crystal  space group  case  measured  method  remark  result
Mo2ZnC  R-3m  -  -  DFT-PBEsol  -  average DOS within approximately ±0.2 eV of the Fermi level 0.731 states/eV per atom; average Fermi velocity 3.665 10⁵ m/s; Hill-averaged shear modulus GH 80.02 GPa; isotropic Young's modulus in the Voigt–Reuss–Hill (VRH) scheme 210.4 GPa; stiffness matrix element C11 335.7 GPa; stiffness matrix element C12 74.99 GPa
Ru2Co3  No. 123  -  -  DFT-PBEsol  -  average DOS within approximately ±0.2 eV of the Fermi level 1.391 states/eV per atom; spin polarization P close to the Fermi level -4.43 %; Hill-averaged shear modulus GH 163.1 GPa; isotropic Young's modulus in the Voigt–Reuss–Hill (VRH) scheme 409.4 GPa; stiffness matrix element C11 499.1 GPa; stiffness matrix element C12 131.8 GPa
MoW2ZrSi4  No. 12  -  -  DFT (r2SCAN)  -  average DOS within approximately ±0.2 eV of the Fermi level 0.500 states/eV per atom
BiSn2Au4Sb  No. 119  -  -  HSE12s  -  average DOS within approximately ±0.2 eV of the Fermi level 0.353 states/eV per atom
Sn2InCuO6  No. 146  -  -  DFT-PBEsol  doubtful: the average over energy may be far from the value at the Fermi level itself, and can even change the other way  average DOS within approximately ±0.2 eV of the Fermi level 0.706 states/eV per atom
cobalt(II) sulfide  No. 131  -  -  DFT (r2SCAN)  doubtful  average DOS within approximately ±0.2 eV of the Fermi level 0.989 states/eV per atom; average Fermi velocity 2.531 10⁵ m/s
Sn2Si4GeC  No. 6  1.5 GPa  -  hybrid DFT (HSE06)  -  average DOS within approximately ±0.2 eV of the Fermi level 0.036 states/eV per atom
TiPt2Al5  I4/mmm  -  -  hybrid DFT (HSE06)  -  average DOS within approximately ±0.2 eV of the Fermi level 0.263 states/eV per atom
Pb2Al6Mn  No. 189  -  -  r2SCAN+SOC  -  average DOS within approximately ±0.2 eV of the Fermi level 0.319 states/eV per atom; largest local spin magnetic moment μ_spin 1.528 μB; magnitude of the largest atomic orbital magnetic moment 0.030 μB
MoTi3HfC5  No. 160  -  -  MS2  -  average DOS within approximately ±0.2 eV of the Fermi level 0.238 states/eV per atom
Nb2As2P  No. 8  -  -  hybrid DFT (HSE06)  -  average DOS within approximately ±0.2 eV of the Fermi level 0.440 states/eV per atom
SnZn6  No. 166  -  -  hybrid DFT (HSE06)  -  average DOS within approximately ±0.2 eV of the Fermi level 0.261 states/eV per atom
Hf2TaSe6  No. 12  -  -  HSE06+D3(BJ)  -  average DOS within approximately ±0.2 eV of the Fermi level 0.251 states/eV per atom
LuLaSb2  No. 123  -  -  DFT-PBEsol  -  average DOS within approximately ±0.2 eV of the Fermi level 0.140 states/eV per atom; Hill-averaged shear modulus GH 34.29 GPa; isotropic Young's modulus in the Voigt–Reuss–Hill (VRH) scheme 86.55 GPa; stiffness matrix element C11 104.5 GPa; stiffness matrix element C12 63.31 GPa; stiffness matrix element C13 13.86 GPa
Ti2VPtN  P4/mmm  -1% biaxial strain in the (110) plane  -  OFR2  -  average DOS within approximately ±0.2 eV of the Fermi level 0.595 states/eV per atom; energy relative to the unstrained structure 3.854 meV/atom; average in-plane stress (tensile positive) -4.717 GPa
Co2Ag2In3Sb3  No. 156  -  -  OFR2  -  average DOS within approximately ±0.2 eV of the Fermi level 0.525 states/eV per atom
InYSe2  C2/c  on the lattice of InBiSe2  -  WC  -  average DOS within approximately ±0.2 eV of the Fermi level 0.329 states/eV per atom
La4Al3Cd  C2/m  -  -  DFT-PBEsol  -  average DOS within approximately ±0.2 eV of the Fermi level 0.624 states/eV per atom; Hill-averaged shear modulus GH 31.74 GPa; isotropic Young's modulus in the Voigt–Reuss–Hill (VRH) scheme 79.98 GPa; Poisson's ratio (Voigt–Reuss–Hill average) 0.260; longitudinal sound speed in the polycrystalline material 4.044 km/s; vt (polycrystal) 2.303 km/s
La6GePb2  No. 38  in the unit cell of La6GeSb2  -  mBEEF  -  average DOS within approximately ±0.2 eV of the Fermi level 0.800 states/eV per atom
AgAcTeO6  No. 149  -  -  rMS-RPBEl  -  average DOS within approximately ±0.2 eV of the Fermi level 0.900 states/eV per atom
Ni2Cu  P2/m  -  -  DFT-PBEsol  -  average DOS within approximately ±0.2 eV of the Fermi level 1.266 states/eV per atom; spin polarization P close to the Fermi level -58.23 %; largest local spin magnetic moment μ_spin 0.487 μB
CoCu2Sr2O2S2  No. 139  -  ordered moment = 3.81 μB (for Co, powder neutron diffraction)  DFT (r2SCAN)  doubtful: the cells may be in different spin or electronic states, so their differences needn't come from the stated change  average DOS within approximately ±0.2 eV of the Fermi level 0.305 states/eV per atom; spin polarization P close to the Fermi level -80.50 %; largest local spin magnetic moment μ_spin 2.035 μB
Ti2CoRuSi2  R3m  -  -  LAK  -  average DOS within approximately ±0.2 eV of the Fermi level 0.564 states/eV per atom
Ni7Re  No. 187  -  -  SCAN  -  average DOS within approximately ±0.2 eV of the Fermi level 1.300 states/eV per atom